calcium oxide was studied in HSEsol, where its effective isotropic shear modulus μ equals 85.1 GPa, its polycrystalline Young's modulus E equals 207 GPa, its isotropic Poisson's ratio equals 0.218, its elastic stiffness c11 equals 242 GPa, its elastic stiffness c12 equals 62.9 GPa and its elastic stiffness c13 equals 62.9 GPa. Measurements on CaO (Fm-3m) find a shear modulus of 74 GPa (rock salt, 273 K, Hill average of single-crystal constants, ultrasonic pulse), a Young's modulus of 200 GPa (ceramic), a Poisson's ratio of 0.218 (rock salt, single crystal, 298 K, Hill average from single-crystal constants, ultrasonic pulse), a C11 of 223 GPa (NaCl type, single crystal, 298 K, adiabatic) and a C12 of 59 GPa (NaCl type, single crystal, 298 K).

Within revTPSS, monoclinic sodium nickel oxide is found to have an effective isotropic shear modulus μ of 70.9 GPa, a polycrystalline Young's modulus E of 179 GPa, an isotropic Poisson's ratio of 0.259, an elastic stiffness c11 of 199 GPa, an elastic stiffness c12 of 87.7 GPa and an elastic stiffness c13 of 62.9 GPa.

Within DFT-LDA, scheelite calcium tungstate is found to have a static dielectric constant ε_0 of 12. When it is measured, the static permittivity is 10 (ceramic, microwave frequency, sintered 1150 C).

Within rev-vdW-DF2, rock-salt EuS (space group Fm-3m) (remark: the same as its TO mode, since it is a metal in this method) is found to have a longitudinal-optical (LO) phonon frequency at the Brillouin zone center of 213 cm-1. Experimentally, it has a zone-centre LO phonon of 278 cm⁻¹ (cubic, 2 K, IR measurement).

bowieite (rhodium(III) sulfide) was studied in DFT-LDA, where its a-axis length equals 8.363 angstrom, its b-axis lattice constant equals 5.925 angstrom and its c-axis length equals 6.055 angstrom. In the lab, it shows a = 8.462, b = 5.985, c = 6.138 Å (diffraction, on the paper's own axes).

1T-zirconium disulfide was studied in SCAN, where its ΔH_f equals -1.8 eV atom⁻¹. Experiment gives ZrS2 (P-3m1) a formation enthalpy of -135.3 kcal/mol (298 K).

Within rVV10, NiTa2O6 (space group P42/mnm) is found to have a ΔH_f of -2.6 eV atom⁻¹.

α-tungsten disilicide was studied in PBE+D3, where its B_0 equals 236 GPa. In experiments on it, the bulk modulus is 222 GPa.

Within HSE06+D3, yellow-phase cesium tin iodide (space group Pnma) is found to have a ΔH_f of -1.1 eV atom⁻¹.

Within optB86b-vdW, indium arsenide is found to have an elastic stiffness c33 of 73.8 GPa, an elastic stiffness c44 of 33.7 GPa and an elastic stiffness c66 of 33.7 GPa. When it is measured, the C44 is 39.6 GPa (cubic ZnS structure).

B2 LuIr (space group Pm-3m) was studied in SCAN, where its cell volume per atom equals 18 Å^3/atom. In the lab, it shows a volume of 18.46 Å³/atom (diffraction).

Within r²SCAN, vanadium(III) chloride (space group R-3) is found to have a cell volume per atom of 24 Å^3/atom. In experiments on it, the volume is 22.62 Å³/atom (diffraction).